Crystal  Space group  Case  Theory  Remark  Result  expt.
CoFeSnTi  F4̄3m  -  DFT (PBEsol)  -  elastic constant C12 160.2 GPa; elastic constant C44 98.69 GPa; largest spin moment on one atom 0.735 μB; Poisson's ratio (Hill average) 0.328; longitudinal speed of sound in a polycrystal 5.817 km/s; transverse speed of sound in a polycrystal 2.946 km/s  -
Ge₅S₅Se  P1  -  hybrid DFT (HSE06)  doubtful: it includes the strain energy of another functional's geometry  formation energy -0.1 eV per atom  -
rock-salt MnN  Fm-3m  Pb substituting for Mn, 1 in 16  MACE-MPA-0 (machine-learned potential)  not the ground state  substitution energy 4.4 eV  -
Pd₆TaTe  P4/mmm  neutral Pd antisite on the Te site, 32-atom cell, from the pure elements  r2SCAN+SOC  doubtful: it includes the strain energy of another functional's geometry  formation energy 0.1 eV  -
BaIrIn2  R3m  (11-20) surface, 4.7 Å film  HSEsol  doubtful: it includes the strain energy of another functional's geometry  surface energy 0.8 J/m²  -
CrPt₆Sb  P4/mmm  neutral vacancy on the Pt sublattice (next to 8 Pt and 4 Sb), 32-atom cell, from the pure elements  MS-PBEl  doubtful: it includes the strain energy of another functional's geometry  formation energy 0.2 eV  -
NiSe₆V₂  C2/m  -  PBEsol+DMFT  -  largest lasting moment of a d shell in the paramagnet 0.112 μB; largest instantaneous moment of a d shell 1.810 μB; mass enhancement of the quasiparticles 1.199  -
CaO₄Ru  I4₁/amd  -  PBEsol+DMFT  -  largest lasting moment of a d shell in the paramagnet 1.232 μB; largest instantaneous moment of a d shell 1.926 μB  -
RbH4VO2F4  C2/c  neutral H interstitial, 24-atom cell  DFT (r2SCAN)  -  net spin moment of the cell 5 μB; largest spin moment on one atom 2.158 μB  -
TaNbMoMn  P4mm  (110) surface, 6.6 Å film  MS0  doubtful: the cells may be in different spin or electronic states, so their differences needn't come from the stated change  work function 4.6 eV  -
Cu₅ScY₄(110) surface  P4/mmm  9.6 Å film  DFT (PBEsol)  -  work function 3.3 eV  -
Cu₃Nb₂O₈  P1̄  -  hybrid DFT (HSE06)  not the ground state  computed gap between filled and empty levels 2.868 eV; largest spin moment on one atom 0.761 μB  ordered moment 0.69 μB (triclinic, polar helicoidal magnetic phase, powder, for Cu, 1.6 K)
BaS₃Te  Pnma  -  DFT (r2SCAN)  -  formation energy -1.1 eV per atom  -
AsIn₅NPSb₂  Pm  -  DFT (LDA)  -  density of states within about 0.4 eV of the Fermi level 0.125 states/eV per atom  -
CoNb₂Ni₃  P6₃/mmc  -  PBEsol+DMFT  -  largest lasting moment of a d shell in the paramagnet 0.360 μB; largest instantaneous moment of a d shell 1.768 μB; mass enhancement of the quasiparticles 1.384  -
BaKO₆Ta₂  I4/mmm  C-for-O substitution, 1 in 18  hybrid DFT (HSE06)  -  substitution energy 5.9 eV  -